Computed values

| formula | symmetry | system | functional | remark | result | measured |
|---|---|---|---|---|---|---|
| cubic ordered ScSe₀.₇₅S₀.₂₅ | Pm-3m, no. 221 | - | PET-OMat-S (machine-learned potential) | - | arithmetic mean of the Voigt and Reuss shear moduli 31.66 GPa; Hill Young's modulus EH 84.16 GPa; elastic stiffness constant C11 185.9 GPa; elastic stiffness constant C12 30.13 GPa; elastic stiffness constant C44 15.53 GPa | - |
| TaS2 | - | sheet | LDA (VWN) | - | calculated band gap 0.00 eV | - |
| NbWSe4 | C2/m | +1% biaxial strain in the (100) plane | PBE+D3(BJ) | - | unit cell dimension a 25.78 Å; unit-cell parameter b 3.386 Å; length of lattice vector c 5.861 Å; calculated density 7.899 g/cm³; average nearest-neighbour interatomic distance 2.553 Å; shortest Se–neighbor distance in the first coordination shell 2.539 Å | - |
| tetragonal ordered W₀.₇₅Mo₀.₂₅O₃ | I4mm, no. 107 | -1.2% biaxial strain in the (001) plane | DFT-PBEsol | - | V/N 13.8 Å³ per atom | - |
| tetragonal LiCuIn₂Te₄ | I-4, no. 82 | - | optB88-vdW | - | calculated band gap 0.51 eV | - |
| lucabindiite (KAs₄O₆Cl) | - | - | DFT (LDA) | doubtful: it includes the strain energy of another functional's geometry | formation enthalpy -1.39 eV per atom | - |
| monoclinic ordered Ge₀.₂₅Si₀.₇₅O₂ | P2/m, no. 10 | - | GW (G0W0 from PBE) | - | calculated direct band gap 6.103 eV | - |
| orthorhombic Sr₂HfTiO₆ | Amm2, no. 38 | - | DFT (LDA) | doubtful: it includes the strain energy of another functional's geometry | formation enthalpy -3.61 eV per atom | - |
| rhombohedral GeSc₂TiO₆ | R3, no. 146 | - | DFT (LDA) | - | calculated density 4.468 g/cm³; average nearest-neighbour interatomic distance 1.984 Å; unit cell dimension a 5.242 Å; length of lattice vector c 14.36 Å; average of the 6 shortest interatomic distances from the Ge site 2.328 Å | - |
| trigonal ReSSe | P3m1, no. 156 | - | PBE+D3(BJ) | - | calculated density 9.186 g/cm³; average nearest-neighbour interatomic distance 2.449 Å; unit cell dimension a 3.158 Å; length of lattice vector c 24.89 Å; average of the 6 shortest interatomic distances from the Re site 2.469 Å | - |
| monoclinic WSSe | P2/m, no. 10 | - | vdW-DF-C09 | - | V/N 18.8 Å³ per atom | - |
| Mg4Hg3O7 | R-3m | - | DFT-PBE | - | V/N 11.8 Å³ per atom | - |
| GeBiSbTe₄ | - | free-standing 2D crystal, +0.5% biaxial strain in its plane | DFT-PBE | - | strain-induced change in total energy 0.314 meV/atom; mean in-plane stress (σxx + σyy)/2 (negative in compression) 0.510 N/m | - |
| monoclinic TiV₃O₈ | C2/m, no. 12 | - | MS2 | - | average DOS within approximately ±0.4 eV of the Fermi level 0.234 states/eV per atom; spin polarization near EF 98.67 %; max. atomic spin moment ms 0.994 Bohr magnetons | - |
| FeNiO2 | P4/mmm | -0.75% biaxial strain in the (001) plane | DFT-PBEsol | - | magnetic moment per atom 1.39 μB/atom | - |
| trigonal CaGaAl₂As | P3m1, no. 156 | - | PET-OMAD-S (machine-learned potential) | - | V/N 21.3 Å³ per atom | - |
| monoclinic ordered AlP₀.₅As₀.₅ | Pm, no. 6 | -0.8% uniaxial strain along [010] | DFT-PBE | - | unit cell dimension a 6.895 Å; unit-cell parameter b 3.940 Å; length of lattice vector c 9.743 Å; calculated density 3.008 g/cm³; average nearest-neighbour interatomic distance 2.412 Å; shortest As–neighbor distance in the first coordination shell 2.444 Å | - |
| CaFe2P2 | I4/mmm | - | DFT-PBEsol | - | average DOS within approximately ±0.2 eV of the Fermi level 0.410 states/eV per atom; direction-averaged ωp 3.597 eV; in-plane Drude plasma frequency 3.275 eV; Drude ħω_p (c-axis component) 4.166 eV; direction-averaged resistivity scaling figure of merit (ρ0λ) 16.52 10⁻¹⁶ Ω m²; resistivity–mean free path product in the basal plane 19.41 10⁻¹⁶ Ω m² | - |
| tetragonal Li₂SrTa₂O₇ | I4/mmm, no. 139 | +2.4% biaxial strain in the (001) plane | SevenNet-l3i5 (machine-learned potential) | - | minimum optical phonon frequency ω_min at the Γ point (imaginary modes negative) -91.57 cm-1 | - |
| V2WHfN4 | P3m1 | - | DFT-PBEsol | - | average DOS within approximately ±0.4 eV of the Fermi level 0.384 states/eV per atom | - |
| LiInAuSn | F-43m | - | DFT (r2SCAN) | - | formation enthalpy -0.19 eV per atom | - |
| wurtzite InP | - | - | PBE0 | - | calculated direct band gap 2.183 eV | InP (P63mc): band gap = 1.42 eV (nanostructure, 300 K, photoluminescence) |
| tetragonal ordered Hf₀.₅Zr₀.₅N | P4/mmm, no. 123 | -1.5% uniaxial strain along [110], other dimensions held | DFT (LDA) | - | average DOS within approximately ±0.2 eV of the Fermi level 0.313 states/eV per atom; average Fermi velocity 9.963 10⁵ m/s | - |
| tetragonal La₂TiFeO₆ | P4/mmm, no. 123 | - | DFT (r2SCAN) | - | magnetic moment per atom 0.40 μB/atom | - |